First-principles data

formula	symmetry	system	experimental value	method	remark	result
PbCaS$_2$	R$\bar{3}$m	-	-	WC	-	average electron effective mass 0.26 m_e
Sc2SiGeS6	R3	on the lattice of Sc2SiGeSe6	-	r2SCAN+D3(BJ)	-	minimum optical phonon frequency ω$_{min}$ at the Γ point (imaginary modes negative) 102.5 cm-1
Mg$_5$SeTe$_4$	I$\bar{4}$m2	-	-	r²SCAN	-	formation energy per atom -1.13 eV per atom
zinc-blende MgSe	F-43m	-	-	PET-MAD-S 1.6+D3(BJ) (machine-learned potential)	without LO-TO splitting	highest Γ-point phonon frequency 280 cm-1
Nb$_3$MoRu$_2$	Cmmm	-	-	GGA-PBEsol	without LO-TO splitting	highest Γ-point phonon frequency 254 cm-1
CdHg$_2$SnTe$_4$	I$\bar{4}$	-	-	r²SCAN	-	minimum optical phonon frequency ω$_{min}$ at the Γ point (imaginary modes negative) 14.60 cm-1
KNaLiAs	R3m	on the lattice of KNaLiP	-	HSE	-	calculated E$_{gap}$ 0.51 eV
Mg$_6$Ga$_2$N	Fm$\bar{3}$m	-	-	HSE	-	calculated E$_{gap}$ 0.00 eV
Ca2SeH2	P-3m1	-	-	GGA-PBEsol	-	bulk modulus B 48 GPa
rock-salt CsF	Fm$\bar{3}$m	-	band gap 9.9 eV	GW (G0W0 from PBE)	-	calculated E$_{gap}$ 8.12 eV
Nb2Al3	P4/m	on the lattice of Zr2Al3	-	r2SCAN-L	-	calculated E$_{gap}$ 0.00 eV
IrPdCuGa	F$\bar{4}$3m	-2% isotropic strain within the (001) plane	-	HSEsol+SOC	-	N(E) within ~0.2 eV of E$_F$ 0.226 states/eV per atom; average Fermi velocity 8.016 10⁵ m/s; strain energy E$_s$ 6.906 meV per atom; average in-plane stress (tensile positive) -4.010 GPa
thortveitite-type In$_2$Si$_2$O$_7$	-	+1% strain applied along the [001] axis	-	HSE06+BSE	-	BSE refractive index at 589 nm 1.887
CsMgAuSe$_2$	Cmme	-	-	GGA-PBEsol	-	minimum optical phonon frequency ω$_{min}$ at the Γ point (imaginary modes negative) 29.11 cm-1; mean clamped-ion dielectric constant 5.439; zero-frequency electronic refractive index (directional average) 2.332
Mg$_2$PbHg$_3$Se$_3$Te$_3$	Cm	-	-	HSE	-	mean Pb-site bond distance (CN = 4) 3.019 Å
Ba$_2$Sr$_2$Zn$_4$Si$_3$Ge	I4mm	-	-	r²SCAN	-	ρ 4.867 g cm⁻³; mean nearest-neighbor separation 2.833 Å; a-axis length 6.282 Å; unit-cell edge length c 15.01 Å; mean Zn-site bond distance (CN = 4) 2.642 Å
Ba$_6$S$_5$Te	C2/m	shear strain of +6.75% between the [001] and [010] directions	-	r²SCAN	-	total (electronic + ionic) dielectric constant 15.0
Cd$_3$ZnHgSe$_3$Te$_2$	Cm	-	-	Stillinger-Weber (force field)	-	atomic volume 28.9 Å^3/atom
Cs$_2$InGaH$_4$	Amm2	-	-	GGA-PBEsol	-	bulk modulus B 17 GPa
Ba$_2$CaSr$_3$F$_6$	C2/m	-	-	r²SCAN	-	N(E) within ~0.4 eV of E$_F$ 0.378 states/eV per atom; maximum zone-centre phonon frequency ω$_{max}$ of the modelled cell 308.9 cm-1; enthalpy of mixing ΔH$_{mix}$ from the R$\bar{3}$m end members BaSrF$_2$ and CaSrF$_2$ 3.698 meV per atom
In$_5$AlN$_4$As$_2$	P3m1	-	-	GGA-PBEsol	-	minimum optical phonon frequency ω$_{min}$ at the Γ point (imaginary modes negative) 25.26 cm-1
BeZnTe$_2$	Pmn2$_1$	-	-	MS0	-	atomic volume 25.2 Å^3/atom
KRbLi2S2	P4mm	-	-	GGA-PBEsol	-	atomic volume 22.1 Å^3/atom
matlockite-type BaFCl	-	shear strain of +2.4% between the [001] and [110] directions	-	HSE	-	calculated E$_{gap}$ 6.80 eV